DFT (PBE) predicts that SnZn₄O₅ (#44) has a volume per atom of 14 Å^3/atom.
vdW-DF-cx predicts that Hf₂ZrS₆ (#148) has a volume per atom of 22 Å^3/atom.
In experiments on CuI (F-43m) at ambient pressure, the volume is 29.08 Å³/atom (diffraction). GFN1-xTB (tight binding) predicts that γ-copper monoiodide (#216) (at a pressure of 8 GPa) has a volume per atom of 26 Å^3/atom.
DFT (PBEsol) predicts that Ti₃MoCN (#44) ([010] axis strained uniaxially by -3%) has a volume per atom of 12 Å^3/atom.
MACE-MPA-0 (machine-learned potential) gives GeSi₂N₄ (#9) a volume per atom of 10 Å^3/atom.
DFT (PBE) gives InGa₂Bi₃ (#156) (+0.75% (101̄0) biaxial strain) a volume per atom of 36 Å^3/atom.
PET-MAD-S 1.6+D3(BJ) (machine-learned potential) gives CdZnSeTe (#6) (+2% (001) biaxial strain) a volume per atom of 29 Å^3/atom.
DFT (PBEsol) gives FeCo₄ (#139) ([100] axis strained uniaxially by +1%) a volume per atom of 11 Å^3/atom.
DFT (PBEsol) gives VRuSi (#157) a volume per atom of 13 Å^3/atom.
Experimentally, unstrained CuCl (F-43m) has a volume of 19.90 Å³/atom (diffraction). DFT (r2SCAN) gives γ-copper monochloride ([110] axis strained uniaxially by +4.5%) a volume per atom of 19 Å^3/atom.
DFT (PBEsol) gives LaFe2Ge2 (I4/mmm) a volume per atom of 17 Å^3/atom.
Experimentally, SiO2 (P3221) has a volume of 12.56 Å³/atom (diffraction). BLYP gives silicon(IV) oxide (SiO₂) (#182) a volume per atom of 17 Å^3/atom.
In the lab, AlN (P63mc) shows a volume of 10.43 Å³/atom (diffraction). PET-OMAD-S+D3(BJ) (machine-learned potential) gives layered hexagonal AlN (P63/mmc) (started as P63/mmc) a volume per atom of 10 Å^3/atom.
Experimentally, unstrained TiO2 (P42/mnm) has a volume of 10.39 Å³/atom (300 K, diffraction). MACE-MPA-0 (machine-learned potential) gives TiO2 (Pnma) (+4.5% biaxial strain in the (010) plane) (remark: doubtful) a volume per atom of 18 Å^3/atom.
GFN1-xTB (tight binding) gives Ge₅Si₃ (#6) a volume per atom of 23 Å^3/atom.
PBE+D3(BJ) predicts that GaTaS₂Se₂ (#6) has a volume per atom of 22 Å^3/atom.